Computed values

[SOGGA11] tetragonal Zn2AgPd9 in P4/mmm, neutral silver-on-palladium antisite defect (site 2 of 4), 48-atom supercell: DOS within ~0.4 eV of EF = 0.857 states/eV per atom
[r2SCAN+rVV10] In5P2Sb3 in Cm, Sn substituting for In (site 3 of 5), 1 in 15 (remark: doubtful): total magnetization of the cell = 0.111 Bohr magnetons, maximum spin magnetic moment on a single atom = 0.018 Bohr magnetons
[Hartree-Fock] trirutile VTa2O6 (remark: not the ground state): maximum spin magnetic moment on a single atom = 2.523 Bohr magnetons
[r2SCAN+rVV10] trigonal Al4Ga4Te3Se5 in P3m1, phosphorus-on-tellurium substitution (site 1 of 3), on 1 of 9 sublattice sites (remark: doubtful: the moment doesn't fit the electron count, so bands are partly filled on this k-mesh): total magnetization of the cell = 0.772 Bohr magnetons, maximum spin magnetic moment on a single atom = 0.164 Bohr magnetons
[DFT-PBEsol] rhombohedral Al3CuNi3 in R3m, (11-20)-oriented surface, 4.0-Å-thick slab: ⟨dNN⟩ = 2.404 angstrom, vertical distance between the film's topmost and bottommost nuclei = 3.015 angstrom, minimum interatomic distance = 2.215 angstrom
[r2SCAN+SOC] orthorhombic ZnCd2Se3 in Imm2, copper-on-cadmium substitution, on 1 of 10 sublattice sites (remark: doubtful: it includes the strain energy of another functional's geometry): substitutional energy = 1.71 eV
[HISS] monoclinic Pb3SeTe2 in C2/c, (010)-oriented surface, 20.2-Å-thick slab (remark: doubtful: it includes the strain energy of another functional's geometry): surface energy = 0.34 J m⁻²
[hybrid DFT (HSE06)] tetragonal Al2Mn2LaC in P4/mmm, neutral aluminum vacancy, 24-atom supercell (remark: doubtful: the result may owe much to the strain of another method's geometry): DOS within ~0.4 eV of EF = 0.339 states/eV per atom, spin polarization near the Fermi level = 6.17 %, total magnetization of the cell = 22.82 Bohr magnetons, maximum spin magnetic moment on a single atom = 3.208 Bohr magnetons
[DFT (r2SCAN)] orthorhombic Al2In3PAs4 in Imm2, tin-on-arsenic substitution (site 4 of 4), on 1 of 20 sublattice sites: cell length a = 4.145 angstrom, b = 4.175 angstrom, c lattice constant = 29.77 angstrom, doped-site bond distance d_avg, averaged over the 4 nearest neighbours = 2.729 angstrom, ΔV/V (per-atom volumes) = 0.950 %
[DFT (r2SCAN)] monoclinic ordered ZnSe0.8Te0.2 in Cm, iron-on-zinc substitution (next to 3 Se and 1 Te), on 1 of 15 sublattice sites: cell length a = 7.038 angstrom, b = 20.38 angstrom, c lattice constant = 4.078 angstrom, doped-site bond distance d_avg, averaged over the 4 nearest neighbours = 2.504 angstrom, ΔV/V (per-atom volumes) = 0.067 %
[r2SCAN+D3(BJ)-ATM] orthorhombic gallium tantalate in Pnc2, neutral tantalum vacancy, 24-atom supercell: calculated widest band gap in the vicinity of the Fermi level = 2.288 eV, calculated energy gap between occupied and unoccupied states = 0.000 eV; vs lab value: undoped GaTaO4 (P2/c): band gap = 4.61 eV (powder, diffuse reflectance)
[hybrid DFT (HSE06)] Ga5Au2, (001)-oriented slab, film thickness ~10 Å, plane indexed on the ordered lattice, Cu replacing the outermost Au atoms: calculated bandgap = 0.00 eV
[r2SCAN+D3(BJ)-ATM] In2Si2O7 in Fd-3m, Ga substituting for Si, 1 in 8: total magnetization of the cell = 1 Bohr magnetons, maximum spin magnetic moment on a single atom = 0.104 Bohr magnetons
[r2SCAN+D3(BJ)] HfZrSn2S8 in P2/m: formation enthalpy = -1.17 eV atom⁻¹
[DFT-PBEsol] Sc3NiAl3Si2 in P-62m, (10-10) surface, 17.0 Å film: electron work function = 3.46 eV
[r2SCAN+rVV10] ZrPd2Si2 in I4/mmm, As substituting for Si, 1 in 10: DOS within ~0.4 eV of EF = 0.459 states/eV per atom
[DFT-PBEsol] Ba5InAl5 in P-6m2, neutral Ba vacancy (5-fold site), 33-atom cell: DOS within ~0.4 eV of EF = 0.698 states/eV per atom
[PBEsol+DMFT] tetragonal GaZnMn2 in P4/mmm: largest long-lived d-shell local moment in the paramagnetic state = 2.987 Bohr magnetons, largest unscreened (instantaneous) d-shell local moment = 3.262 Bohr magnetons
[DFT (LDA)] tetragonal AuPtFe2 in P4/mmm, (110)-oriented surface, 5.7-Å-thick slab: calculated bandgap = 0.00 eV
[optB88-vdW] HfNi2Si2 in I4/mmm, Cu substituting for Ni, 25% Cu: DOS within ~0.4 eV of EF = 0.442 states/eV per atom
[DFT (r2SCAN)] Ga4Ti2La, (100)-oriented slab, film thickness ~14 Å, plane indexed on the ordered lattice, In replacing the outermost Ga atoms: electron work function = 4.14 eV
[DFT (r2SCAN)] zinc-blende ZnS in F-43m: cell length a = 5.384 angstrom; vs lab value: a = 5.4 Å (sphalerite 3C, cubic cell)
[DFT (LDA)] monoclinic Al2CuZr in C2/m, neutral zirconium vacancy (20-fold site), 36-atom supercell, elemental reference states (remark: doubtful: it includes the strain energy of another functional's geometry): defect formation energy = 3.58 eV
[DFT-PBEsol] A15 Nb3Al in Pm-3n: DOS within ~0.4 eV of EF = 1.264 states/eV per atom
[DFT-PBEsol] orthorhombic Co2LaGeN in Cmcm: DOS within ~0.4 eV of EF = 0.802 states/eV per atom, spin polarization near the Fermi level = 6.93 %, GH = 70.56 GPa, VRH-averaged elastic modulus E = 184.2 GPa, maximum spin magnetic moment on a single atom = 0.298 Bohr magnetons, VRH Poisson's ratio = 0.305
[MS-PBEl] monoclinic Sn2Cd2PSb3 in C2: volume = 32.6 A^3/atom
[hybrid DFT (HSE06)] AgAl in Fmm2: DOS within ~0.4 eV of EF = 0.303 states/eV per atom
[hybrid DFT (HSE06)] hexagonal Zn3CuNb2 in P6_3/mmc, (10-10)-oriented surface, 13.0-Å-thick slab: electron work function = 3.77 eV
[DFT (r2SCAN)] W2Fe3Al2 in R3m, Ru substituting for Fe (site 3 of 3), 1 in 12: calculated energy gap between occupied and unoccupied states = 0.143 eV
[DFT (r2SCAN)] ZrNbB2 in C2, N substituting for B (9-fold site), 1 in 14: substitutional energy = 1.01 eV
[r2SCAN+SOC] tetragonal Al2Cu2Pd2ZrHf in P-4m2: DOS within ~0.4 eV of EF = 0.389 states/eV per atom
[DFT (r2SCAN)] monoclinic Rh8LaMg3 in Cm, neutral rhodium vacancy (site 2 of 4), 36-atom supercell (remark: doubtful: the result may have an error that comes from the set-up or the analysis): mean radial shift ⟨Δr⟩ of the defect's first neighbours (negative if inward) = -0.080 angstrom